At the PET-OMAD-S+D3(BJ) (machine-learned potential) level, 3R-MoSe2 (space group R3m) shows a cell volume per atom of 18.6 Å³/atom.

At the DFT-HSE06 level, K2NbO3F (space group I4mm) shows a cell volume per atom of 15.4 Å³/atom.

At the DFT (LDA) level, CsP3 (space group I4/mcm) shows a cell volume per atom of 33.4 Å³/atom.

At the PBE0 level, Al2NP (space group R3m) shows a cell volume per atom of 15.0 Å³/atom.

According to PET-OMat-S+D3(BJ) (machine-learned potential), K2O8PbSe2 (space group R-3m) ((11-20) biaxial strain, ε = -0.8%) has a cell volume per atom of 15.4 Å³/atom.

According to AM05, NiRuSc2 (space group P4/mmm) has a cell volume per atom of 15.6 Å³/atom.

At the rev-vdW-DF2 level, PdF4 (space group Fdd2) shows a cell volume per atom of 12.5 Å³/atom. As measured, it has a volume of 12.57 Å³/atom (diffraction).

According to SevenNet-l3i5 (machine-learned potential), NaAgIn2Se3Te (space group P1) has a cell volume per atom of 31.8 Å³/atom.

At the r2SCAN+SOC level, RbKBr2 (space group R-3m) shows a cell volume per atom of 38.7 Å³/atom.

According to DFT-r2SCAN, AlMoTiZn (space group Pmmm) has a cell volume per atom of 15.0 Å³/atom.

At the PET-MAD-S 1.6 (machine-learned potential) level, Si3C2Sn (space group Cm) shows a cell volume per atom of 15.7 Å³/atom.

According to DFT (LDA), As2SSc3 (space group P-3m1) has a cell volume per atom of 18.3 Å³/atom.

According to vdW-DF-C09, MoNb2Ru (space group Fm-3m) has a cell volume per atom of 15.9 Å³/atom.

According to PET-OMAD-S (machine-learned potential), BaCaCu2Ga2 (space group P-3m1) has a cell volume per atom of 22.3 Å³/atom.

At the DFT-r2SCAN level, HgCd6SeTe6 (space group R3m) shows a cell volume per atom of 34.4 Å³/atom.

At the DFT-r2SCAN level, CdSe (space group Fm-3m) (at 2 GPa) shows a cell volume per atom of 22.4 Å³/atom. Experimentally, CdSe (P63mc) at ambient pressure has a volume of 28.05 Å³/atom (diffraction).